Computed values

[PBE+U] Eu₄IrTl in F4̄3m: formation energy per atom = -0.31 eV atom⁻¹
[r²SCAN] WCo₃PtPd₃ in P4̄m2, constrained to the WCo₃PtNi₃ lattice: calculated energy band gap = 0.00 eV
[AM05] Bi₂FeAlO₆ in C2/m, under an applied pressure of 8 GPa (remark: doubtful): net magnetic moment μ = 0.24 μB per atom
[PBEsol] BaPd₂PGe in P4mm (remark: without LO-TO splitting): ω_max(Γ) = 261 cm^-1
[GLLB-SC] Li2TaNbO6 in R3: calculated energy band gap = 6.05 eV
[PBEsol] Ni₂Cu₃ in R3̄m, uniaxially strained by +3% along [0001]: density of states within about 0.2 eV of the Fermi energy = 0.692 states/eV per atom, strain energy = 8.497 meV atom⁻¹, uniaxial stress (tension positive) = 8.018 GPa, spin polarization P close to the Fermi level = -6.57 %
[PBEsol] Sn₂GeSi in Pmm2, biaxially strained by +1.5% in the (001) plane, cell otherwise fixed: calculated energy band gap = 0.00 eV
[PET-OMat-S (machine-learned potential)] Li₂CrTe₂ in P4̄m2: lowest optical phonon frequency at Γ (imaginary shown as negative) = 59.92 cm^-1
[PBEsol] Al₂Zr₂O₇ in C2/m, under an applied pressure of 4 GPa: calculated energy band gap = 3.43 eV
[r²SCAN+D3(BJ)] trigonal selenium in P3₁21: cell volume per atom = 27.1 Å3/atom [observed: volume = 27.10 Å³/atom (diffraction)]
[TPSS] AgAl in P6̄m2, (0001)-plane biaxial strain: -2%: cell volume per atom = 16.1 Å3/atom [observed: unstrained AgAl (R-3m): volume = 17.18 Å³/atom (diffraction)]
[PBEsol] ZrGeO4 in I-4m2: calculated E_g (direct) = 3.391 eV
[PBE] Hf₂BO in R3̄m: density of states within about 0.2 eV of the Fermi energy = 0.304 states/eV per atom, Fermi-surface average of v_F = 6.547 10⁵ m/s
[revPBE] Au2In in P63/mmc (remark: without LO-TO splitting): ω_max(Γ) = 142 cm^-1
[PBE+D3(BJ)] YPbPI2 in P-6m2 (remark: without LO-TO splitting): ω_max(Γ) = 346 cm^-1
[r²SCAN] HfTiS4 in I-4m2, +1% biaxial strain in the (100) plane: cell volume per atom = 22.2 Å3/atom
[PBEsol] GeSiO4 in I-4 (remark: doubtful): directionally averaged hole effective mass (harmonic mean) = 5.837 m0
[LDA] MgZnO2 in R-3m, -1.5% uniaxial strain along [11-20]: calculated energy band gap = 2.47 eV [observed: Mg0.5Zn0.5O (alloy): band gap = 4.5 eV (film)]
[LDA] CoNiCu₂ in P3m1 (remark: doubtful: it includes the strain energy of another functional's geometry): formation energy per atom = 0.03 eV atom⁻¹
[PBE] TiSiN2O in Cm: effective mass of electrons = 1.73 m0
[PBE] paraelectric hexagonal YMnO3 in P63/mmc (remark: doubtful: it includes the strain energy of another functional's geometry): formation energy per atom = -2.71 eV atom⁻¹
[GFN1-xTB (tight binding)] wurtzite GaP in P63mc: Hill shear modulus = 38.60 GPa, Young's modulus (Voigt–Reuss–Hill average) = 97.64 GPa, single-crystal elastic constant C11 = 125.1 GPa, single-crystal elastic constant C12 = 47.26 GPa, single-crystal elastic constant C13 = 32.74 GPa, single-crystal elastic constant C33 = 146.6 GPa [observed: GaP (F-43m): shear modulus = 56.5 GPa, Young's modulus = 140 GPa]
[PBEsol] Cu₂InScO₄ in P3̄1m, uniaxially strained by +3% along [0001]: effective mass of electrons = 0.60 m0
[Tersoff (force field)] SiGe in P-6m2, -1% uniaxial strain along [11-20] (remark: without LO-TO splitting): ω_max(Γ) = 503 cm^-1 [observed: Si0.5Ge0.5 (diamond-type random alloy, Fd-3m): highest zone-centre phonon = 490 cm⁻¹ (film, 300 K, Raman scattering)]